{"formula": "SrSiTeO₆", "sg": "P312", "xc": "G0W0 with spin-orbit coupling", "calculated energy gap [eV]": 6.68}
{"formula": "(230)-oriented BeAl₃As₃S surface", "sg": "Pmn2₁", "xc": "r²SCAN", "specific surface energy [J/m2]": 0.62}
{"formula": "Rb₃Mo₂N₅", "sg": "R-3c", "xc": "HSE", "V/N [Å3/atom]": 20.4}
{"formula": "InSnTaO₆", "sg": "P4₂nm", "case": "temperature: 300", "xc": "r²SCAN", "lattice thermal conductivity κ_L in the c direction at 300 K from the phonon BTE with the r2SCAN functional [W/mK]": 17.26}
{"formula": "ordered CsW₁.₅Mo₁.₅Te₁.₅Se₁.₅", "sg": "P-6", "xc": "r2SCAN+rVV10", "energy relative to competing phases [meV/atom]": 16}
{"formula": "In₄Te₂S", "sg": "Pnnm", "xc": "r2SCAN+rVV10", "calculated energy gap [eV]": 0.10}
{"formula": "Y₄AsTe₃", "sg": "Pm-3m", "xc": "r2SCAN+rVV10", "magnetic moment [μB/atom]": 0.00}
{"formula": "lithium niobate", "sg": "Pca2₁", "xc": "r²SCAN", "modulus of elasticity in shear [GPa]": 65, "Young's modulus E [GPa]": 164, "measured": "LiNbO3 (R3c): Young's modulus 170 GPa; LiNbO3 (trigonal, R3c): shear modulus 66.86 GPa (single crystal, 298 K, Hill average of single-crystal constants, adiabatic, ultrasonic pulse)"}
{"formula": "Rb2Sn2O3", "sg": "R-3m", "xc": "TASK", "calculated direct–fundamental bandgap difference (TASK) [eV]": 0.00}
{"formula": "(001)-oriented Hf₂ZrN₄ surface", "sg": "Cmcm", "xc": "r²SCAN", "remark": "may be polar", "specific surface energy [J/m2]": 1.89}
{"formula": "Cs3Ge", "sg": "C2", "case": "wavelength: 555, thickness: 200", "xc": "r2SCAN, from the optical spectrum", "plasma frequency of the conduction electrons [eV]": 1.69}
{"formula": "La₂ZnGaN₂", "sg": "P4mm", "xc": "r²SCAN", "spectral width of the hyperbolic region [eV]": 0.25, "chroma C*": 22, "L* value": 66, "red–green coordinate a*": 13, "CIE 1976 colour parameter b*": 18, "lowest of the three principal plasma energies [eV]": 2.90}
{"formula": "ScSnS3", "sg": "P3112", "xc": "r2SCAN, without spin-orbit coupling, over all directions", "electron effective mass m* [mₑ]": 0.58}
{"formula": "ZnAl₄ON₄", "sg": "R3m", "xc": "r²SCAN", "B_0 [GPa]": 198}
{"formula": "ZrTi₂N₄", "sg": "Fd-3m", "xc": "r2SCANh", "formation energy from the elements [eV atom⁻¹]": -1.66}
{"formula": "La3RhO", "sg": "Pnma", "xc": "r²SCAN", "formation energy from the elements [eV atom⁻¹]": -1.58}
{"formula": "CuRu₂O₄", "sg": "Fd-3m", "xc": "r²SCAN", "density [g/cc]": 7.13, "energy relative to competing phases [meV/atom]": 128, "cohesive energy per atom [eV atom⁻¹]": 4.87, "N(E_F) [per eV per atom]": 0.54}
{"formula": "Cu₂CoAlO₄", "sg": "P-3m1", "xc": "r²SCAN", "formation energy from the elements [eV atom⁻¹]": -1.71}
{"formula": "FePd2Be15", "sg": "P3m1", "case": "(01-11) surface", "xc": "GGA-PBEsol", "specific surface energy [J/m2]": 2.50}
{"formula": "calcite-type vanadium borate", "xc": "r2SCAN+U+rVV10", "magnetic moment [μB/atom]": 0.40, "measured": "saturation moment per atom 0.362 μB (single crystal, static magnetisation)"}
{"formula": "ZnAs₂Cl₂", "sg": "R-3m", "case": "temperature: 900, bands: hse06, carriers: electrons, doping: 19", "xc": "r2SCAN's bands fitted to HSE06's (with spin-orbit coupling)", "energy gap E_g of the band structure used, at the HSE06+SOC level [eV]": 2.15}
{"formula": "borazine (B₃N₃H₆)", "xc": "r2SCAN+rVV10", "formation energy from the elements [eV atom⁻¹]": -0.58}
{"formula": "SrAl2C2", "sg": "P-3m1", "case": "carriers: electrons", "xc": "full matrix elements in PBEsol, on HSE06's bands", "electron mobility μ_e (full matrix elements) [cm²/(V s)]": 190}
{"formula": "Tm₂BiO₂", "sg": "I4/mmm", "xc": "r²SCAN", "V/N [Å3/atom]": 19.2}